MnFeNiGa (F-43m) by r2SCAN -> net magnetization 1.03 μB/atom [observed: saturation moment per atom 0.8625 μB (5 K, SQUID magnetometry)]
SrCo4Ge6, (001) film, about 8 Å thick (on the ordered crystal's own axes), with Si for the outermost Ge by vdW-DF-cx -> ionization potential (IP) 4.36 eV
Co2Se2Tl(101) (I4/mmm), 7.3 Å film by PBEsol -> work function φ 4.20 eV
AsNi2PPd2 (P4mm) by PBEsol -> incompressibility 179 GPa